Calculated properties

Q: What does hybrid DFT (HSE06) give for the zinc gallium zirconium nitride ZnGa2ZrN4 (space group No. 82)?
A: The calculated band gap is 3.7 eV.

Q: What does DFT (r2SCAN) give for fluorite CaF2 (-0.75% [110] uniaxial strain)?
A: The lowest optical phonon frequency at Γ (imaginary shown as negative) is 258.7 1/cm, the average κ_L at 300 K is 11.12 W/(m·K) and the isotropic average of the lattice thermal conductivity tensor at 300 K in the absence of isotopic disorder is 11.18 W/(m·K).
Measurements on unstrained CaF2 (fluorite, Fm-3m) find a thermal conductivity of 9.5 W/(m K) (298 K, natural).

Task: estimate the RS-DDH result for the sodium gallium oxide NaGaO2 (space group No. 122).
Answer: calculated lowest direct band-gap energy E_dir 5.965 eV

Q: What does vdW-DF-cx give for Be2ZnSSe2 (space group No. 36)?
A: The calculated lowest direct band-gap energy E_dir is 3.287 eV.

Task: estimate the DFT (PBEsol) result for the barium calcium yttrium oxide BaCaY4O8 (space group No. 216).
Answer: compression modulus 115 GPa

Task: estimate the r2SCAN+D3(BJ) result for the magnesium selenide MgSe (space group No. 136) ((100)-plane biaxial strain: +0.8%).
Answer: lowest optical phonon frequency at Γ (imaginary shown as negative) 27.58 1/cm, orientationally averaged electronic relative permittivity ε_r,∞ 4.128 and static refractive index n(0) averaged over directions 2.032
As measured, unstrained MgSe (phase not stated) has a refractive index of 2.42 (at 589 nm). As measured, unstrained MgSe (rock-salt, Fm-3m) has an electronic permittivity of 5.95.

Q: What does PET-OMat-S (machine-learned potential) give for Ru2AuAl3 intermetallic (space group No. 123)?
A: The average volume per atom is 14 Å³/atom.

Task: estimate the SOGGA result for LuNi2Si2 (space group I4/mmm) (+2% uniaxial strain along [100], other dimensions held).
Answer: mean density of states in a window of roughly ±0.2 eV centred on E_F 0.599 states/eV per atom, strain energy per atom 4.134 meV atom⁻¹ and σ (uniaxial, tension positive) 4.840 GPa

Q: What does DFT (r2SCAN) give for the strontium indium germanide SrInGe (space group No. 12)?
A: The lattice parameter along the a axis is 11.63 Å, the lattice constant b is 4.412 Å, the c lattice constant is 7.688 Å, the calculated density is 5.600 g/cm^3, the average nearest-neighbor distance ⟨d_NN⟩ is 2.921 Å and the lattice parameter β (conventional cell) is 124.2 degrees.

Task: estimate the r2SCAN+D3(BJ) result for AgNCO (space group No. 63) (remark: doubtful: it relaxed to a cell whose proportions differ from the given one's by over 8%).
Answer: calculated band gap 2.3 eV
In the lab, AgNCO (Cmcm) shows an optical gap of 4.0 eV (optical).

Q: What does DFT (PBEsol) give for Fr2Tl2I3Br (space group No. 6) (+1% [001] uniaxial strain)?
A: The strain energy per atom is 0.136 meV atom⁻¹ and the σ (uniaxial, tension positive) is 0.091 GPa.

Task: estimate the N12-SX result for VNb intermetallic (space group No. 65).
Answer: calculated band gap 0.0 eV

Task: estimate the PBEsol+D3 result for ordered Mg0.5Hg0.5Te (space group No. 115).
Answer: average volume per atom 32 Å³/atom

Q: What does DFT (PBEsol) give for the vanadium iridium germanide V6IrGe (space group No. 200)?
A: The lowest optical phonon frequency at Γ (imaginary shown as negative) is 145.3 1/cm.

Task: estimate the optPBE-vdW result for the copper zinc aluminum selenide Cu2ZnAl2Se5 (space group No. 8).
Answer: formation energy -0.7 eV/atom

Q: What does PET-MAD-S 1.6 (machine-learned potential) give for ordered Ga0.2Al0.8N (space group No. 44)?
A: The compression modulus is 194 GPa.

Q: What does HSE06+D3 give for P (space group No. 166) (at 4 GPa)?
A: The calculated band gap is 1.6 eV.
Measurements on P (black phosphorus, Cmce) at ambient pressure find a band gap of 0.3 eV (bulk).

Task: estimate the DFT (PBEsol) result for the lutetium selenide Lu2Se3 (space group No. 167).
Answer: lowest optical phonon frequency at Γ (imaginary shown as negative) 51.17 1/cm, average κ_L at 300 K 2.786 W/(m·K), κ_ph(300 K) perpendicular to the c axis 2.440 W/(m·K), lattice thermal conductivity κ_L along c at 300 K 3.480 W/(m·K) and isotropic average of the lattice thermal conductivity tensor at 300 K in the absence of isotopic disorder 2.801 W/(m·K)

Q: What does optPBE-vdW give for In2BNP2 (space group No. 8) (ε = -2.25% along [001], all other strain components zero)?
A: The mean density of states in a window of roughly ±0.2 eV centred on E_F is 0.037 states/eV per atom, the strain energy per atom is 4.508 meV atom⁻¹ and the σ (uniaxial, tension positive) is -3.565 GPa.

Task: estimate the HSE06+D3(BJ) result for La2SeSAt2 (space group No. 8).
Answer: average volume per atom 35 Å³/atom

Q: What does RPA@r2SCAN give for the gallium scandium aluminum nitride GaScAl2N4 (space group No. 8)?
A: The formation energy is -1.2 eV/atom.

Task: estimate the PBEsol+D3(BJ) result for K3HCl2 (space group No. 164).
Answer: orientationally averaged electronic relative permittivity ε_r,∞ 2.492, static refractive index n(0) averaged over directions 1.579 and optical birefringence (extraordinary minus ordinary) -0.004

Task: estimate the DFT (PBEsol) result for HfAgCu intermetallic (space group No. 107).
Answer: direction-averaged resistivity scaling figure of merit (ρ_0λ) 19.11 10⁻¹⁶ Ω m², basal-plane resistivity scaling figure of merit (ρ_0λ) 14.78 10⁻¹⁶ Ω m², c-axis resistivity–mean free path product 46.09 10⁻¹⁶ Ω m² and ν_H 0.400

Q: What does DFT (r2SCAN) give for Ta2BP (space group No. 194)?
A: The mean density of states in a window of roughly ±0.2 eV centred on E_F is 0.204 states/eV per atom.